Computed values

| compound | symmetry | case | lab value | theory | result |
|---|---|---|---|---|---|
| tetragonal Bi2Sc2K2S | I4/mmm, No. 139 | - | - | r2SCAN+rVV10 | density of states within about 0.2 eV of the Fermi level 0.179 states/eV per atom |
| tetragonal Cu7W | I4/mmm, No. 139 | - | - | PBEsol | density of states within about 0.2 eV of the Fermi level 0.381 states/eV per atom |
| monoclinic HgPbSeTe | P2/m, No. 10 | - | - | LDA | density of states within about 0.2 eV of the Fermi level 0.283 states/eV per atom |
| tetragonal MnAu4Te4 | I-42m, No. 121 | - | - | PBEsol | density of states within about 0.2 eV of the Fermi level 0.413 states/eV per atom; spin polarisation near the Fermi level 30.25 %; largest spin moment on one atom 4.019 μB |
| orthorhombic BiLuLa3Sb3 | Amm2, No. 38 | - | - | BEEF-vdW | density of states within about 0.2 eV of the Fermi level 0.125 states/eV per atom |
| rock salt cadmium monoxide | - | - | - | optPBE-vdW | density of states within about 0.2 eV of the Fermi level 0.274 states/eV per atom; mean Fermi velocity 2.106 10⁵ m/s; shear modulus (Hill average) 46.10 GPa; Young's modulus (Hill average) 123.3 GPa; elastic constant C11 187.7 GPa; elastic constant C12 95.76 GPa |
| tetragonal dicobalt boride | I4/mcm, No. 140 | - | ordered moment 0.8 μB (tetragonal CuAl2-type, for Co) | optB86b-vdW | density of states within about 0.2 eV of the Fermi level 1.067 states/eV per atom; spin polarisation near the Fermi level -49.38 %; largest spin moment on one atom 0.882 μB |
| Ag4AuIn3 | P2/m | on the lattice of Ag4CuIn3 | - | WC | density of states within about 0.2 eV of the Fermi level 0.244 states/eV per atom |